Calculated properties

- LaYO3 in P3m1, 1 + 1 superlattice: DFT-PBEsol electron effective mass m* 0.97 m₀
- Ti$_2$FeNiSn$_2$ in P$\bar{4}$m2, periodic 1/1 multilayer: PET-OMat-S (machine-learned potential) bulk modulus K 113 GPa
- KTlTeCl$_6$ in R$\bar{3}$m, periodic 2/2 multilayer: DFT-PBEsol directionally averaged hole effective mass (harmonic mean) 1.939 m₀
- HfTiZr$_2$N$_4$ in P$\bar{6}$m2, periodic 1/1 multilayer: PET-OMAD-S (machine-learned potential) E$_f$ -1.88 eV atom⁻¹
- Na$_2$TaNbO$_6$ in R3: DFT-PBEsol E$_f$ -2.67 eV atom⁻¹
- ZrTiSi$_2$N$_4$O$_2$ in P1, periodic 1/1 multilayer: DFT-PBE electron effective mass m* 2.81 m₀
- omeiite (OsAs$_2$): DFT-r2SCAN directionally averaged hole effective mass (harmonic mean) 1.075 m₀
- MoWS3Se in P3m1, 1 + 1 superlattice: GLLB-SC electron effective mass m* 0.65 m₀
- La$_2$Pt$_2$SiGe in Imm2, periodic 1/1 multilayer: PET-OMat-S (machine-learned potential) G$_H$ 22.42 GPa, VRH Young's modulus 62.53 GPa, maximum phonon frequency at Γ (simulation cell) 331.1 cm⁻¹, Poisson's ratio ν$_H$ in the Hill approximation 0.394, longitudinal sound velocity v$_l$ (polycrystalline) 3.720 km/s, shear sound speed (polycrystalline) 1.553 km/s
- Cd2Hg2SeSTe2 in #25, (1+1) SL: DFT-PBEsol V/N 30.5 Å³ per atom
- rutile titania: DFT (LDA) V/N 10.1 Å³ per atom [experiment: volume = 10.41 Å³/atom (diffraction)]
- tin(IV) sulfide, free-standing 2D crystal: PET-OMAD-S+D3(BJ) (machine-learned potential) E$_f$ -0.48 eV atom⁻¹
- Ni$_2$AgCuSn$_4$ in P2/m: PET-OMat-S (machine-learned potential) V/N 19.3 Å³ per atom
- PbSiCSn in Pmn2$_1$: MACE-MPA-0 (machine-learned potential) E$_f$ 0.20 eV atom⁻¹
- MgCdHgTe$_3$ in Imm2: GLLB-SC calculated band gap 1.30 eV
- NaBiTe$_2$ in I4$_1$/amd: DFT-r2SCAN E$_f$ -0.60 eV atom⁻¹
- CoPt$_2$Ni$_2$ in R3m: EAM (force field) bulk modulus K 197 GPa
- Hf$_5$Ti$_5$Nb$_2$ in Pm, periodic 1/1 multilayer: DFT-PBE average distance from Ti to its 12 nearest neighbors 3.048 Å, average distance from Hf to its 12 nearest neighbors 3.080 Å
- tetragonal PbTiO3 in P4mm: DFT-HSE06 calculated band gap 3.23 eV
- TaGa3 in I4/mmm: PET-OMat-S (machine-learned potential) V/N 16.0 Å³ per atom [experiment: volume = 16.05 Å³/atom (diffraction)]
- Cu$_2$InGaO$_4$ in P$\bar{6}$m2, periodic 2/2 multilayer: DFT (LDA) electron effective mass m* 0.51 m₀
- wurtzite gallium(III) arsenide: DFT-HSE06 calculated band gap 1.28 eV [experiment: GaAs (phase not stated): band gap = 1.42 eV (298 K, direct, intrinsic)]
- platinum diselenide, free-standing 2D crystal, bilayer, parallel stacking, Se above subsurface Se: PBE+D3(BJ) interlayer binding energy of the bilayer 0.577 J m⁻²
- indium monosulfide, free-standing 2D crystal, double layer, 180° relative rotation, S facing a hollow of the other layer: r2SCAN+D3(BJ) calculated band gap 1.74 eV